Calculated properties

A two-dimensional crystal of SiSTe in P21/c (1L nanosheet) was studied in HSE06+D3, where its average nearest-neighbor distance ⟨dNN⟩ equals 2.256 Å, its vertical distance between the top and bottom atoms equals 3.871 Å, its lattice constant a equals 6.741 Å and its b-axis length equals 7.850 Å.
a (100)-oriented Hf4ZrC2N3 surface in C2/m (4.7 Å thin film) was studied in HSE06 hybrid DFT, where its DOS within ~0.2 eV of EF equals 0.468 states/eV per atom.
Experimentally, Ta2O5 (phase not stated) has a band gap of 4.2 eV (300 K). B-tantala was studied in GW (G₀W₀@r2SCAN), where its computed largest energy gap near the Fermi level equals 4.654 eV and its computed HOMO-LUMO gap equals 4.654 eV.
The (10-10) surface of MnNiSn in P63/mmc (11.2 Å film) was studied in HSE06 hybrid DFT, where its net spin moment equals 1.5 μB per atom.
A neutral Zn-site vacancy (V_Zn) (next to 2 Pt and 1 Zn) in Y2PtZn3 in Pmm2 (supercell of 24 atoms) was studied in HISS, where its DOS within ~0.4 eV of EF equals 0.528 states/eV per atom.
a (100)-oriented BaNiAuP surface in P4/nmm (7.7 Å thin film) was studied in optB86b-vdW (remark: doubtful: it includes the strain energy of another functional's geometry), where its surface energy equals 1.0 J/m2.
Within DFT-LDA, MoVS2Se2 in P-6m2 is found to have a DOS within ~0.4 eV of EF of 0.472 states/eV per atom, a DOS spin polarization near EF of -11.50 % and a largest single-site spin moment (m_max) of 0.542 Bohr magnetons.
Experimentally, bulk Nb0.875Ti0.125 (alloy, Im-3m) has a band gap of 0 eV (a metal, no gap). Within AM05, the (100) surface of TiNb7 in I4/mmm (9.2 Å film) is found to have a computed energy gap of 0.0 eV.
BeZn2CdSeTe3 in Cm was studied in HISS, where its hole effective mass (harmonic mean over directions) equals 0.365 m_e, its Hill shear modulus equals 25.73 GPa, its Hill-averaged Young's modulus equals 66.50 GPa, its ω_max(Γ) of the simulation cell equals 443.6 cm^-1, its excess enthalpy over a mechanical mixture of Cm BeZn3SeTe3 and Cm BeCd3SeTe3 equals 11.72 meV per atom and its Poisson's ratio (Hill) equals 0.292.
Within HSE06 hybrid DFT, a substitutional As impurity at the Sb site (As_Sb) (next to 3 Al and 1 Ga) in Ga5Al3Sb8 in Cmm2 (on 1 of 16 sublattice sites) (remark: doubtful: it includes the strain energy of another functional's geometry) is found to have a substitution energy of -0.4 eV.
Within r2SCAN+D3(BJ), a (100)-oriented Sc2PdSi2 surface in P4/mbm (9.5 Å thin film) is found to have a work function of 3.6 eV.
Within HSE06 hybrid DFT, a substitutional vanadium impurity at the Te site in Na2SiTeO6 in R3 (on 1 of 4 sublattice sites) is found to have a computed largest energy gap near the Fermi level of 2.781 eV, a computed HOMO-LUMO gap of 1.111 eV, a net spin magnetic moment per cell of 1 Bohr magnetons and a largest single-site spin moment (m_max) of 0.188 Bohr magnetons.
Within vdW-DF, the (100) surface of BaNi3Ga2 in P-1 (8.2 Å film) is found to have a DOS within ~0.2 eV of EF of 0.668 states/eV per atom.
a (100)-oriented LuFe2Si2 surface in I4/mmm (5.8 Å thin film) was studied in DFT (PBEsol), where its work function equals 4.5 eV.
Within GAM, Ca4Zn3 in Fmmm is found to have a DOS within ~0.4 eV of EF of 0.666 states/eV per atom.
Within r2SCAN meta-GGA, a substitutional C impurity at the N site (C_N) (next to 3 Nb and 3 Ta) in TaNbVN3 in P3m1 (x_C = 8.33%) is found to have a lattice constant a of 2.899 Å, a lattice parameter c of 8.394 Å, an average nearest-neighbor distance at the 6-coordinate dopant site of 2.210 Å and a relative change in volume per atom of 0.451 %.
Within HSEsol, the (100) surface of CaTaNO2 in I4/mcm (5.4 Å film) is found to have an ionization energy of 5.9 eV.
Within DFT-LDA, La substituting for Nb in ferroelectric LiNbO3 in R3c (1 in 8) is found to have a computed HOMO-LUMO gap of 0.372 eV.
Within r2SCAN+rVV10, a substitutional Co impurity at the Pd site (Co_Pd) in SrPd4In in F-43m (on 1 of 16 sublattice sites) is found to have a DOS within ~0.4 eV of EF of 0.413 states/eV per atom, a DOS spin polarization near EF of -11.60 %, a net spin magnetic moment per cell of 2.444 Bohr magnetons and a largest single-site spin moment (m_max) of 2.061 Bohr magnetons.
Within SOGGA, a substitutional Fe impurity at the Ge site (Fe_Ge) (site 1 of 2) in YGe2NbO8 in I-4m2 (on 1 of 6 sublattice sites) is found to have a computed HOMO-LUMO gap of 0.000 eV.
Within r2SCAN+rVV10, Zr2Ni2InSb in I-42d (remark: doubtful) is found to have a hole effective mass (harmonic mean over directions) of 0.757 m_e.
Ga substituting for Se in Ni3Se4O10Cl2 in C2/m (1 in 8) was studied in DFT (PBEsol) (remark: not the ground state), where its net spin magnetic moment per cell equals 11 Bohr magnetons and its largest single-site spin moment (m_max) equals 1.515 Bohr magnetons.
A substitutional Sb impurity at the Si site (Sb_Si) in TiRuSi in Pnma (x_Sb = 12.5%) was studied in r2SCAN+D3(BJ)-ATM, where its DOS within ~0.4 eV of EF equals 0.458 states/eV per atom.
Within r2SCAN meta-GGA, the (010) surface of SrCuMnTe3 in P21/m (8.3 Å film) is found to have an average nearest-neighbor distance ⟨dNN⟩ of 2.700 Å, a vertical distance between the film's topmost and bottommost nuclei of 7.413 Å and a smallest interatomic separation of 2.520 Å.
a (100)-oriented RhAl8 surface in I4/mmm (12.6 Å thin film) was studied in r2SCAN meta-GGA, where its average nearest-neighbor distance ⟨dNN⟩ equals 2.691 Å, its vertical distance between the film's topmost and bottommost nuclei equals 11.00 Å and its smallest interatomic separation equals 2.645 Å.
Na5AuBrCl3 in Cm was studied in DFT (PBEsol), where its mean atomic volume equals 24 Å³/atom.
A thin (111)-oriented layer of Sr2Rh (roughly 8 Å in thickness, outermost Sr sites occupied by Ca) was studied in r2SCAN meta-GGA, where its work function equals 2.6 eV.
In experiments on MgTe (P63mc), the volume is 32.42 Å³/atom (diffraction). Within PET-OMat-S+D3(BJ) (machine-learned potential), magnesium telluride in P42/mnm is found to have a mean atomic volume of 34 Å³/atom.
A neutral Zn-site vacancy (V_Zn) (13-fold site) in HfPdZn4 in P4/mmm (supercell of 24 atoms) was studied in r2SCAN meta-GGA, where its DOS within ~0.4 eV of EF equals 0.478 states/eV per atom.
Within HSE12, a substitutional Sb impurity at the S site (Sb_S) (site 3 of 3) in MgCdSSe in P3m1 (on 1 of 9 sublattice sites) is found to have a computed largest energy gap near the Fermi level of 1.097 eV, a computed HOMO-LUMO gap of 1.097 eV, a net spin magnetic moment per cell of 1 Bohr magnetons and a largest single-site spin moment (m_max) of 0.334 Bohr magnetons.
Within r2SCAN meta-GGA, MnFeAl12 in Amm2 is found to have a DOS within ~0.4 eV of EF of 0.284 states/eV per atom.
Within DFT (PBEsol), neutral He in an interstitial position (He_i) in Ag2Cu in P4/mmm (supercell of 24 atoms) is found to have a DOS within ~0.4 eV of EF of 0.257 states/eV per atom.